Simulation summary

BaAg4La in F-43m was studied in DFT-PBEsol, where its formation energy from the elements equals -0.13 eV/atom.
Within LAK, Mg2VO3 in Immm is found to have a magnetization M of 0.00 Bohr magnetons per atom.
ordered Mg0.5Zn0.5Hf0.25Zr1.75 in I4mm (ε_[001] = +3%, uniaxial) was studied in DFT-PBEsol, where its V/N equals 21.0 Å³/atom.
V5Ir in Cmmm was studied in TPSS, where its electronic density of states near the Fermi level (within about 0.2 eV) equals 0.667 states/eV per atom.
Within HSE06+D3(BJ), HfNbSe2Te2 in P-3m1 (cell parameters taken from HfTiSe2Te2) is found to have an electronic density of states near the Fermi level (within about 0.2 eV) of 0.437 states/eV per atom.
Al2Se5 in I4/m was studied in DFT (r2SCAN), where its m_e* equals 0.65 m_0.
In the lab, TiNi2Sn (Fm-3m) shows a formation enthalpy of -187 kJ/mol (298 K, direct reaction calorimetry). full-Heusler TiNi2Sn was studied in rMS-RPBEl, where its formation energy from the elements equals -0.50 eV/atom.
InGa5P6 in Pmm2 was studied in DFT-PBEsol, where its formation energy from the elements equals -0.36 eV/atom.
Within hybrid DFT (HSE06), PdPt2In3 in P-3m1 is found to have a V/N of 17.6 Å³/atom.
Within SOGGA11, ordered AlP0.6Sb0.4 in Imm2 is found to have a calculated band gap of 0.00 eV.
Ga4PAs2Sb in Amm2 was studied in DFT (LDA), where its formation energy from the elements equals -0.27 eV/atom.
CaNa2SiSTe3 in Cm was studied in DFT-PBEsol, where its m_e* equals 0.47 m_0.
Within vdW-DF2, Mo3TiC2Ge2 in P3m1 is found to have a V/N of 14.4 Å³/atom.
Within r²SCANh+SOC, ordered Zn0.25Hg0.75Se in I-42m (cell parameters taken from CdHg3Se4) (remark: doubtful: the k-mesh, or the interpolation on it, may be too coarse) is found to have a calculated smallest direct gap of 0.212 eV.
Rb2NaP in P6_3/mmc was studied in PET-OMAD-S (machine-learned potential), where its compression modulus equals 15 GPa.
ScTaO4 (scandium orthotantalate) in Cmmm was studied in DFT (r2SCAN) (remark: doubtful), where its m_e* equals 0.87 m_0.